Within DFT-r2SCAN, tetragonal SnCuAg (I4mm) (at 16 GPa) is found to have a volume of 15.6 Å³/atom. trigonal VZrSr$_2$S$_6$ (P$\bar{3}$m1) (at 4.5 GPa) was studied in PET-OMAD-S (machine-learned potential), where its volume equals 19.7 Å³/atom. orthorhombic GaRhNb$_2$ (Pmmm) was studied in DFT-PBEsol, where its volume equals 15.5 Å³/atom. Within DFT-PBE, Ag5CuSn2 (Immm) (+1.6% biaxial strain in the (010) plane) is found to have a volume of 20.4 Å³/atom. Within PBE+D3(BJ), rhombohedral NaKF$_2$ (R$\bar{3}$m) is found to have a volume of 15.6 Å³/atom. Within DFT-PBEsol, tetragonal lead zirconium oxide (P4mm) is found to have a volume of 14.4 Å³/atom. When PbZrO3 (Pbam) is measured, the volume is 14.25 Å³/atom (300 K, diffraction). zinc-blende ZnO (-4.5% biaxial strain in the (110) plane) was studied in DFT-PBEsol, where its volume equals 11.3 Å³/atom. In the lab, unstrained ZnO (P63mc) shows a volume of 11.90 Å³/atom (293 K, diffraction). Within PBE+D3(BJ), monoclinic AgPO$_2$H$_2$ (C2/m) is found to have a volume of 13.2 Å³/atom. Within DFT-PBE, monoclinic Ga$_8$P$_5$As$_3$ (Pm) (+1% biaxial strain in the (100) plane) is found to have a volume of 22.2 Å³/atom. TiYSc2O6 (R32) (at 5 GPa) was studied in SevenNet-l3i5+D3(BJ) (machine-learned potential), where its volume equals 11.7 Å³/atom. Within SevenNet-0 (machine-learned potential), hcp Ta (P63/mmc) is found to have a volume of 18.8 Å³/atom. When Ta (P-421m) is measured, the volume is 18.34 Å³/atom (diffraction). tetragonal GeSi$_3$O$_8$ (P$\bar{4}$) (+1% biaxial strain in the (001) plane) was studied in DFT-PBEsol, where its volume equals 15.5 Å³/atom.